Simulation summary

Within DFT (PBEsol), BN (F-43m) is found to have an orientation-averaged phonon thermal conductivity at 300 K of 887.9 W/m-K and a κl,avg (300 K, no isotope scattering) of 1866 W/m-K. Experimentally, it has a thermal conductivity of 600 W/(m K) (cubic, polycrystal).
B3 BeS was studied in DFT (PBEsol), where its orientation-averaged phonon thermal conductivity at 300 K equals 185.6 W/m-K and its κl,avg (300 K, no isotope scattering) equals 206.3 W/m-K.
Within PET-OMat-S (machine-learned potential), half-Heusler NiSbSc (ε_biax = +0.5% in the (111) plane) is found to have an orientation-averaged phonon thermal conductivity at 300 K of 11.64 W/m-K, a κ_lat ⊥ c at 300 K of 11.49 W/m-K, a c-axis κ_lat at 300 K of 11.94 W/m-K and a κl,avg (300 K, no isotope scattering) of 11.97 W/m-K. As measured, unstrained NiSbSc (F-43m) has a thermal conductivity of 8.1 W/(m K) (295 K, measured total).
Within PET-OMAD-S (machine-learned potential), alpha-quartz SiO2 (P3121) is found to have an orientation-averaged phonon thermal conductivity at 300 K of 5.705 W/m-K, a κ_lat ⊥ c at 300 K of 4.289 W/m-K, a c-axis κ_lat at 300 K of 8.536 W/m-K and a κl,avg (300 K, no isotope scattering) of 5.716 W/m-K. In experiments on it, the thermal conductivity is 7.8 W/(m K) (quartz, laboratory mineral value), the thermal conductivity is 6 W/(m K) (low quartz, single crystal, in the basal plane, 298 K) and the thermal conductivity is 11.1 W/(m K) (quartz, single crystal, along c, 311 K, natural mineral).
Al2As2InP (P3m1) was studied in PET-OMat-S (machine-learned potential), where its orientation-averaged phonon thermal conductivity at 300 K equals 16.09 W/m-K, its κ_lat ⊥ c at 300 K equals 19.09 W/m-K, its c-axis κ_lat at 300 K equals 10.11 W/m-K and its κl,avg (300 K, no isotope scattering) equals 16.10 W/m-K.
Within PET-OMAD-S (machine-learned potential), 3C-CSi (F-43m) (uniaxial [001] strain of -1%) is found to have an orientation-averaged phonon thermal conductivity at 300 K of 488.1 W/m-K, a κ_lat ⊥ c at 300 K of 496.1 W/m-K, a c-axis κ_lat at 300 K of 472.2 W/m-K and a κl,avg (300 K, no isotope scattering) of 570.0 W/m-K. In the lab, unstrained CSi (β (3C), F-43m) shows a thermal conductivity of 490 W/(m K) (single crystal, 300 K). In the lab, unstrained CSi (β, F-43m) shows a thermal conductivity of 4.9 W/(cm K).
Within PET-OMat-S+D3(BJ) (machine-learned potential), ordered ZnS0.5Te0.5 (P3m1) (at 2 GPa) is found to have an orientation-averaged phonon thermal conductivity at 300 K of 6.683 W/m-K, a κ_lat ⊥ c at 300 K of 7.207 W/m-K, a c-axis κ_lat at 300 K of 5.633 W/m-K and a κl,avg (300 K, no isotope scattering) of 6.873 W/m-K.
rock-salt CaSe (Fm-3m) was studied in PET-OMAD-S (machine-learned potential), where its orientation-averaged phonon thermal conductivity at 300 K equals 14.69 W/m-K and its κl,avg (300 K, no isotope scattering) equals 15.83 W/m-K.